tetragonal Mn2NiGa (I-4m2) by r2SCAN+rVV10 → largest atomic moment 3.57 μB, magnetisation 0.19 T, size of the spin polarisation at Fermi level 9 %, lead of parallel spins over the best other order -194 meV per magnetic atom
AlP (P-3m1) by r2SCAN+rVV10 → volume 21.1 Å³ per atom
HfBrCl2 (Amm2) by hybrid DFT (HSE06) → computed least direct gap 0.79 eV
Bi6MgZr6F44 (F-43m) by PBE0 → computed band gap 7.73 eV
Hg (P6/mmm) by DFT (r2SCAN) → formation energy 0.00 eV per atom
LaNiIn4 (Cmcm, #63) by DFT (PBE) → net magnetic moment 0.00 μB per atom
NiCoO3 (R3, #146) by r2SCAN+rVV10 → net magnetic moment 0.20 μB per atom
LaBeSi (P-6m2, #187) by DFT (PBE) → density 4.81 g/cm³, energy above competing phases -26 meV/atom, cohesive energy 4.72 eV/atom, states at Fermi level 0.74 per eV per atom
MnNb4S8 (P6_3/mmc, #194) by DFT (r2SCAN) → net magnetic moment 0.29 μB per atom [experiment: saturation moment per atom 0.3231 μB (2H-NbS2 intercalate with 2a x 2a Mn superstructure, single crystal, 2 K, SQUID-VSM magnetometry)]
CaNiCr2O6 (C2/c, #15) by DFT (PBE) → largest atomic moment 1.36 μB, magnetisation 0.19 T, lead of parallel spins over the best other order -143 meV per magnetic atom
CuI (P-3m1, #164) by DFT (r2SCAN) → volume 27.7 Å³ per atom [experiment: CuI (F-43m): volume 29.08 Å³/atom (diffraction)]
Al2TeO6 (P4_2/mnm, #136) by hybrid DFT (HSE06) → computed band gap 4.24 eV
MgMn2GeN (P4/mmm, #123) by DFT (r2SCAN) → net magnetic moment 0.00 μB per atom
BeB5P3 (P-43m, #215) by DFT (PBE) → formation energy 0.01 eV per atom
Pb2BrCl3 (Pmc21) by DD-RSH-CAM with spin-orbit coupling → computed excess of the least direct gap over the band gap by DD-RSH-CAM 0.12 eV
Cs2RbAg3Sb2 (R-3m) by hybrid DFT (HSE06) → computed band gap 1.87 eV
ZnAl7 (Fm-3m, #225) by DFT (r2SCAN) → formation energy 0.02 eV per atom
CsCuCl3 (C2/c, #15), bands: r2scan by constrained RPA (on r2SCAN's bands without spin) → repulsion U in the frontier d bands by constrained RPA 2.6 eV, ratio U/W of the frontier d bands by constrained RPA 6.08, ratio of the cost of moving an electron between two ions to its orbitals' spread by hopping 6.14
U3Co2Si7 (Cmmm, #65) by the free ion's multiplets → free f ion's effective moment at 300 K 3.7 μB
Cs2NaPd3Tl4 (R3m, #160) by DFT (r2SCAN) → largest atomic moment 0.03 μB, magnetisation 0.02 T, size of the spin polarisation at Fermi level 22 %
Ba4P2O (Cmce, #64) by hybrid DFT (HSE06) → computed band gap 1.62 eV
NaN3 (C2/m, #12) by DFT (r2SCAN) → density 1.93 g/cm³, energy above competing phases -20 meV/atom, cohesive energy 3.99 eV/atom [experiment: NaN3 (F5_1, trigonal, R-3m): density 1.846 g/cm³]
Na2AgHgCl6 (P2_1/c, #14) by r2SCAN+rVV10 → net magnetic moment 0.00 μB per atom
Zn2GaSbN4 (Pc, #7) by r2SCAN+D4 → volume 12.3 Å³ per atom
MnFe2P2 (I4/mmm) by DFT (r2SCAN) → density 6.20 g/cm³, energy above competing phases 156 meV/atom, cohesive energy 4.21 eV/atom, states at Fermi level 0.49 per eV per atom
NaLaAs2 (P2_1/m, #11) by hybrid DFT (HSE06) → net magnetic moment 0.00 μB per atom
Pb2OIBr (Cmme) by r2SCAN+rVV10 → volume 28.7 Å³ per atom
K2NiF4-type Rb2MgF4 (I4/mmm) by hybrid DFT (HSE06) → computed least direct gap 8.74 eV
Gd3FeO6 (Cmc2_1, #36) by DFT (PBE) → largest atomic moment 6.79 μB, magnetisation 1.32 T, lead of parallel spins over the best other order -30 meV per magnetic atom
ScNiP (P-62m) by DFT (r2SCAN) → net magnetic moment 0.00 μB per atom
CsSmO2 (P6_3/mmc, #194) by DFT (r2SCAN) → density 6.68 g/cm³, energy above competing phases -59 meV/atom
Ni2O3(ClO4) (P-3, #147) by DFT (r2SCAN) → formation energy -0.47 eV per atom